Calculated properties

Ba2Au3CuAs4 [C222], Ag substituting for Au (5-fold site), 1 in 9 / r²SCAN / lattice constant a 6.556 Å / lattice constant b 6.581 Å / lattice constant c 10.45 Å / mean distance from the doped site to its 5 nearest neighbours 2.678 Å / change in volume per atom 0.094 %
trigonal Hf1 S2 Sn1 Te2 [P3m1, trigonal] / r²SCAN+D3(BJ) / lattice constant a 3.834 Å / lattice constant c 12.91 Å
In2S3 [Cmc21] / HSE06+D3 / lattice constant a 3.937 Å / lattice constant b 19.30 Å / lattice constant c 6.363 Å / density 4.477 g/cm³ / mean distance to the nearest neighbour 2.472 Å / mean spacing of the layers 9.648 Å; vs lab value: In2S3 (β, I41/amd): density = 4.613 g/cm³ (single crystal)
tetragonal Ru1 Zn3 [I4/mmm, tetragonal] / r²SCAN / lattice constant a 3.744 Å / lattice constant c 15.34 Å / density 9.180 g/cm³ / mean distance to the nearest neighbour 2.612 Å / shortest distance between two atoms 2.592 Å; vs lab value: a = 3.768, c = 15.548 Å (293 K, diffraction)
D019 WIr3 / r²SCAN / lattice constant a 5.520 Å / lattice constant c 4.405 Å; vs lab value: a = 5.496, c = 4.39 Å (diffraction)
Rb2PdHg2Cl8 [C2/m], S substituting for Cl (1-fold site), 1 in 16 / HSE06 / lattice constant a 11.85 Å / lattice constant b 7.057 Å / lattice constant c 10.19 Å / mean distance from the doped site to its nearest neighbour 2.305 Å / change in volume per atom 0.285 %
monoclinic Au2 La8 Pt1 [C2/m, monoclinic] / r²SCAN / lattice constant a 19.35 Å / lattice constant b 5.261 Å / lattice constant c 7.055 Å / density 8.317 g/cm³ / mean distance to the nearest neighbour 3.053 Å / β of the conventional cell 109.0 °
MgFe6P4 [P-6m2] / r²SCAN / lattice constant a 6.527 Å / lattice constant c 3.330 Å